Computed values

compound	symmetry	case	functional	remark	result	observed
ordered Hf0.5Zr0.5Ni3	P-6m2	(10-10) plane strained biaxially by -1.5%, remaining dimensions unchanged	vdW-DF-C09	-	near-Fermi-level density of states (DOS, window half-width ≈ 0.2 eV) 0.239 states/eV per atom	-
Ba3AlAs3	Cmce	+4.5% (001) biaxial strain	DFT-PBEsol	-	calculated energy gap 0.57 eV	-
Y2AlN3	P-3m1	at 8 GPa	DFT-PBEsol	doubtful: the gap is so narrow that the bands may be inverted	orientationally averaged effective hole mass (harmonic average) 0.410 m₀	-
ordered Sn0.5Ge0.5Sb2S4	P1	-	HSE06@PBE	-	calculated energy gap 1.82 eV	-
Co5CuSn6	P-3m1	-	DFT (LDA)	-	near-Fermi-level density of states (DOS, window half-width ≈ 0.4 eV) 0.810 states/eV per atom	-
H3Cu2O3Cl	R-3m	(10-10) plane strained biaxially by +2.4%, remaining dimensions unchanged	DFT-PBEsol	-	calculated energy gap 0.00 eV	-
ordered Sc0.8Al0.2N	C2/m	+2% (010) biaxial strain	DFT-PBE	-	elastic strain energy 11.93 meV/atom; mean in-plane stress σ_∥ (positive = tensile) 8.654 GPa	-
ordered Mg2Sn0.5Si0.5O4	P2/m	-	DFT-PBE	-	calculated minimum direct band gap 3.355 eV	-
L12 Cu3Al	-	-	WC	doubtful: it includes the strain energy of another functional's geometry	total energy with respect to the Pmmm structure -37.40 meV/atom	-
wurtzite aluminum nitride	-	-	CHGNet 0.3.0 (machine-learned potential)	-	mean atomic volume 10.6 Å³ per atom	volume = 10.43 Å³/atom (diffraction)
ordered InSe0.5S0.5	P-6m2	-1.5% (0001) biaxial strain	PBE+D3(BJ)	-	unit-cell parameter a 3.897 Å; c-axis lattice parameter 16.65 Å; ρ 5.169 g/cm³; ⟨d_NN⟩ 2.584 Å; distance from sulfur to the closest atom in its first coordination shell 2.539 Å; distance from S to its farthest first-shell neighbor 2.539 Å	-
Ba4PbZr5O15	P4/mmm	-	DFT-r2SCAN	-	ΔH_f -3.46 eV per atom	-
NaCl-type thallium bromide	-	-	DFT-PBE	-	bulk modulus B_0 17 GPa	TlBr (CsCl type, Pm-3m): bulk modulus = 22.43 GPa (single crystal, 300 K, adiabatic, ultrasonic pulse)
α-tin selenide	Pnma	-	DFT (LDA)	-	Voigt–Reuss–Hill shear modulus 25.19 GPa; modulus of elasticity (Hill average) 63.94 GPa; Poisson's ratio (Voigt–Reuss–Hill average) 0.269	shear modulus = 9.7 GPa (ultrasonic pulse echo), Young's modulus = 39 GPa (α), Poisson's ratio = 0.22 (α)
Zr3SiO8	P-43m	+1.2% [110] uniaxial strain	DFT-PBEsol	doubtful	orientationally averaged effective hole mass (harmonic average) 2.754 m₀	-
MoWO5	Cmcm	-	DFT-PBE	-	near-Fermi-level density of states (DOS, window half-width ≈ 0.4 eV) 0.379 states/eV per atom	-
NaH	Fm-3m	-	revPBE	-	calculated energy gap 3.87 eV	-
Y2GeSiO7	Cm	-	DFT-PBEsol	doubtful: it includes the strain energy of another functional's geometry	ΔH_f -2.96 eV per atom	-
BAlPSb	P3m1	at 4 GPa	DFT-PBEsol	-	near-Fermi-level density of states (DOS, window half-width ≈ 0.4 eV) 0.105 states/eV per atom	-
yttrium monoselenide	Fm-3m	cell parameters taken from YS	DFT-r2SCAN	-	bulk modulus B_0 140 GPa	YSe (Fm-3m): bulk modulus = 82 GPa (powder, high-pressure energy-dispersive XRD)
Co3NiCu3Zn	P-6m2	-	DFT-PBEsol	-	mean atomic volume 11.1 Å³ per atom	-
InTe	-	sheet	HSE06@PBE	-	electron affinity (EA) 3.86 eV	-
BAlSb2	R3m	-	DFT-PBE	-	unit-cell parameter a 4.048 Å; c-axis lattice parameter 20.41 Å; ρ 4.838 g/cm³; ⟨d_NN⟩ 2.405 Å; distance from aluminum to the closest atom in its first coordination shell 2.585 Å; distance from Al to its farthest first-shell neighbor 2.696 Å	-
TiGe	F-43m	on the lattice of SnGe	DFT-PBEsol	-	calculated minimum direct band gap 0.395 eV	-